Calculated properties

Crystal & Symmetry & Method & Volume per atom [Å³/atom] & experiment \\
\hline
LiIn3 & I4/mmm & WC & 22.5 & - \\
Ba1 Cl1 N1 Sr1 & R3m & PBEsol+D3(BJ) & 23.8 & - \\
rutile-type ZrO$_2$ & - & rigid-ion Morse (force field) & 12.8 & ZrO2 (P21/c): volume = 11.70 Å³/atom (diffraction) \\
Br1 Ca3 Cl1 S2 & Cm & r2SCAN & 27.5 & - \\